DFT (PBEsol) run on Ti3Si (Pm-3n) finished: volume = 15.1 Å³/atom
r2SCAN meta-GGA run on Ga2NAs (P-4m2) finished: volume = 16.5 Å³/atom
r2SCAN meta-GGA run on AgGa3As2Se2 (P-4m2) finished: volume = 23.8 Å³/atom
r2SCAN meta-GGA run on InRhF6 (R-3) finished: volume = 13.1 Å³/atom
PET-OMAD-S (machine-learned potential) run on Al3PSb2 (P3m1) finished: volume = 26.0 Å³/atom
r2SCAN meta-GGA run on NiGaO3 (P6_3/mmc), ε_biax = -0.5% in the (11-20) plane finished: volume = 9.9 Å³/atom
r2SCAN+SOC run on LaRh2SiAs (I4mm) finished: volume = 18.0 Å³/atom
r2SCAN+rVV10+SOC run on CaPdAu (Imma) finished: volume = 19.5 Å³/atom
DFT-LDA run on Al5As2Sb3 (Imm2) finished: volume = 25.8 Å³/atom
HSE06 hybrid DFT run on Ba2P (I4/mmm) finished: volume = 35.9 Å³/atom
r2SCAN-L run on B2 CoFe (Pm-3m), ε_biax = -2.4% in the (110) plane finished: volume = 11.0 Å³/atom [experiment: unstrained CoFe (Pm-3m): volume 11.66 Å³/atom (diffraction)]
DFT-LDA run on Mo6IrAl (P4/mmm) finished: volume = 14.7 Å³/atom
PET-OMat-S+D3(BJ) (machine-learned potential) run on K2Ca2I5Br (Amm2) finished: volume = 37.7 Å³/atom
r2SCAN meta-GGA run on ZrTa3C4 (Pm-3m) finished: volume = 11.5 Å³/atom
TM run on La2CN2O2 (P-3m1) finished: volume = 16.5 Å³/atom
HISS run on AuCuGa2Te4 (I-42m) finished: volume = 28.3 Å³/atom
PET-OMAD-S (machine-learned potential) run on GaAlNP (R3m) finished: volume = 15.2 Å³/atom
DFT (PBEsol) run on ZrGeO4 (Cmmm), uniaxially strained by -0.75% along [100] finished: volume = 11.1 Å³/atom [experiment: unstrained ZrGeO4 (I41/a): volume 10.41 Å³/atom (diffraction)]
r2SCAN+SOC run on Ru2Pt3 (R-3m), ε_biax = +2.4% in the (0001) plane finished: volume = 15.0 Å³/atom
r2SCAN meta-GGA run on Bi2GeO5 (Cmc2_1) finished: volume = 14.6 Å³/atom [experiment: volume 14.46 Å³/atom (diffraction)]
r2SCAN+D3(BJ) run on In2Sb2Te3SSe2 (Pm) finished: volume = 32.3 Å³/atom
HSE06 hybrid DFT run on Mg2BeO3 (Cc) finished: volume = 9.9 Å³/atom
HISS run on D022 VAl3 finished: volume = 14.2 Å³/atom
PET-MAD-S 1.6 (machine-learned potential) run on Mo5W4 (P-3m1) finished: volume = 15.9 Å³/atom
optB88-vdW run on Ba2GaAl (R3m) finished: volume = 39.9 Å³/atom
SG4 run on VMoN (P4/nmm) finished: volume = 10.8 Å³/atom
MACE-MPA-0 (machine-learned potential) run on ZrPdAuZn (F-43m) finished: volume = 17.5 Å³/atom
r2SCAN meta-GGA run on CaGa2O4 (P2_1/m) finished: volume = 11.3 Å³/atom [experiment: CaGa2O4 (P21/c): volume 13.29 Å³/atom (diffraction)]
r2SCAN+rVV10 run on RhSn2 (Fm-3m), ε_biax = +1% in the (001) plane finished: volume = 21.3 Å³/atom [experiment: unstrained RhSn2 (I4/mcm): volume 19.37 Å³/atom (diffraction)]
HSE06 hybrid DFT run on BaHfP2O8 (C2/m) finished: volume = 15.1 Å³/atom
DFT (PBEsol) run on In2PAs (P3m1), ε_biax = -1.2% in the (0001) plane finished: volume = 26.3 Å³/atom
r2SCAN+SOC run on Ag2CuVTe4 (P-42m) finished: volume = 30.2 Å³/atom